Crystal & Symmetry & Case & experiment & Theory & Remark & Result \\
\hline
Cd2HgSSe2 & P3m1 & - & - & r2SCAN & without LO-TO splitting & highest Γ-point phonon frequency 254 1/cm \\
triclinic Ba2Sr4Ni2SO7 & P-1, No. 2 & - & - & PBEsol & - & mean nearest-neighbour distance of S 2.835 angstrom \\
orthorhombic Cs3TaO2S2 & Imm2, No. 44 & under 1.5 GPa & - & PBEsol & - & calculated band gap 3.28 eV \\
trigonal calcium magnesium nitride (CaMg2N2) & P-3m1, No. 164 & -0.75% axial strain in the [0001] direction & unstrained CaMg2N2 (P-3m1): band gap 3.25 eV (powder, optical reflectance) & HSE06 & - & calculated lowest direct band-gap energy E_dir 3.309 eV \\
tetragonal InGaAl2Sb4 & I-4, No. 82 & - & - & HSE06 & doubtful & me* 0.16 m₀ \\
cubic WCr2 & Fd-3m, No. 227 & - & - & SevenNet-l3i5 (machine-learned potential) & without LO-TO splitting & highest Γ-point phonon frequency 275 1/cm \\
trigonal W4S5Se3 & P3m1, No. 156 & under 1.5 GPa & - & GFN1-xTB (tight binding) & without LO-TO splitting & highest Γ-point phonon frequency 449 1/cm \\
cubic RuGe & Pm-3m, No. 221 & - & - & LDA & without LO-TO splitting & highest Γ-point phonon frequency 171 1/cm \\
Nb2PtAl3 & Cmmm & +1% biaxial strain in the (001) plane & - & HSE06 & without LO-TO splitting & highest Γ-point phonon frequency 344 1/cm \\
tetragonal InAlP2 & P-4m2, No. 115 & under 2 GPa & - & HSE06 & without LO-TO splitting & highest Γ-point phonon frequency 445 1/cm \\
tetragonal Na2CdZrO4 & I-4, No. 82 & - & - & LAK & - & calculated band gap 3.10 eV \\
cubic HfScZn2 & Fm-3m, No. 225 & - & - & PET-OMAD-S (machine-learned potential) & - & enthalpy of formation -0.29 eV per atom \\
HfNi5 & F-43m & - & - & r2SCAN+rVV10 & - & enthalpy of formation -0.32 eV per atom \\
LuTiSi & P4/nmm & on the lattice of LuTiGe & - & r2SCAN & - & average nearest-neighbor distance ⟨dNN⟩ 2.779 angstrom; mean Si-site bond distance (CN = 9) 2.842 angstrom \\
orthorhombic Ag2Au & Immm, No. 71 & - & - & PBEsol & - & average volume per atom 16.7 A^3/atom \\
monoclinic TlCl2Br & Cm, No. 8 & - & - & rev-vdW-DF2 & - & average volume per atom 30.3 A^3/atom \\
monoclinic Bi2OSe2 & C2/m, No. 12 & - & - & r2SCAN+D3(BJ) & doubtful & mh* (harmonic average over directions) 1.291 m₀ \\
cubic SrIn5 & F-43m, No. 216 & - & - & PET-OMAD-S (machine-learned potential) & - & average volume per atom 27.5 A^3/atom \\
SrO3 & Aea2 & - & - & WC & - & mh* (harmonic average over directions) 2.091 m₀; isotropic shear modulus μ (Hill approximation) 16.87 GPa; Young's modulus E in the Hill approximation 46.45 GPa; ν (Hill average) 0.377; polycrystalline longitudinal elastic wave velocity vl 4.642 km/s \\
cubic CsSrIrH6 & F-43m, No. 216 & - & - & LDA & - & mean electronic dielectric constant ε∞ 3.708; static refractive index n(0) averaged over directions 1.926; signed birefringence (nε − nω) 0.000 \\
Mo3Rh2Co & P-6m2 & - & - & PBEsol & without LO-TO splitting & highest Γ-point phonon frequency 242 1/cm \\
orthorhombic TaPtSi & Pnma, No. 62 & - & - & LAK & - & electronic DOS in a window of about ±0.4 eV centered on the Fermi energy 0.471 states/eV per atom \\
hexagonal MgAgBi & P6_3mc, No. 186 & - & - & PBEsol & - & average volume per atom 24.1 A^3/atom \\
tetragonal B4P2AsSb & P-4m2, No. 115 & - & - & GFN1-xTB (tight binding) & - & mh* (harmonic average over directions) 0.201 m₀; isotropic shear modulus μ (Hill approximation) 114.4 GPa; Young's modulus E in the Hill approximation 272.8 GPa; elastic stiffness c11 323.3 GPa; elastic stiffness c12 34.71 GPa \\